Crystal	Symmetry	System	Theory	Remark	Result	expt.
ThNiPb	F-43m	-	r2SCAN meta-GGA	-	B_0 100 GPa	-
monoclinic lanthanum oxyorthosilicate	-	-	HSE06 hybrid DFT	-	calculated E_g^dir 6.30 eV	-
HfSnO4 (hafnium tin oxide)	Cmmm	-	DFT (PBEsol)	-	magnetization M 0.0 Bohr magnetons per atom	-
KLiSn2Te3 (potassium lithium tin telluride)	Pmn2_1	-	r2SCANh	-	E_f -0.7 eV per atom	-
NbSi2N4	P63/mmc	-	r2SCAN meta-GGA	-	shear modulus 79 GPa; modulus of elasticity 190 GPa	-
CuBS2	R3c	-	r2SCAN+rVV10	-	calculated VBM–CBM gap 1.4 eV	CuBS2 (I-42d): optical gap = 3.61 eV (at an unstated temperature, by diffuse reflectance, on a powder)
CaNiPb3 intermetallic	Pm-3m	-	r2SCAN meta-GGA	-	ω_max(Γ) without LO-TO splitting 188 cm^-1; lowest optical phonon frequency -63 cm^-1	-
HfSn2O6 (hafnium tin oxide)	P4_2/mnm	-	r2SCAN meta-GGA	-	E_f -2.5 eV per atom	-
Zn7(CN2)6(OH)F	Cm	-	r2SCAN+rVV10	-	cell volume per atom 13 Å³ per atom	-
La4GaTe3 (lanthanum gallium telluride)	P2/c	-	r2SCAN+rVV10	-	E_f -1.6 eV per atom	-
MgTi(BO3)2	R-3	temperature: 300	r2SCAN+U	-	phonon thermal conductivity in the c direction at 300 K from the BTE with r2SCAN+U force constants 10.20 W m⁻¹ K⁻¹; lattice heat conductivity per unit linear thermal expansivity λ_lat/α (r2SCAN+U, 300 K) 1.86 MW/m	-
HgGa2O4 (mercury gallium oxide)	Pnma	-	r2SCAN meta-GGA	-	B_0 114 GPa	-
Ru2B	P63/mmc	(20-21) surface	r2SCAN meta-GGA	-	E_surf 2.9 J/m^2	-
MgV2O4 (magnesium vanadium oxide)	I4_1/a	-	HSE06, on the structure from r2SCAN+U, of the electrons alone, at long wavelengths	-	linear birefringence 0.059; refractive index 2.039	-
LiIn2S4	Fd-3m	(111) surface	r2SCAN+rVV10	perhaps lowered by a distortion	E_surf 0.3 J/m^2	-
Ba11Zr5Sb6O33	R3m	-	r2SCAN with independent particles and HSE06's gap	-	Abbe number V_d 13.5; spread in the absorption edge across light polarizations 0.01 eV; IPA optical dielectric constant 4.61; maximum theoretical power conversion efficiency (PCE) of a solar absorber layer 500 nm thick 3.1 %; absorption coefficient at 589 nm 0.00 per μm	-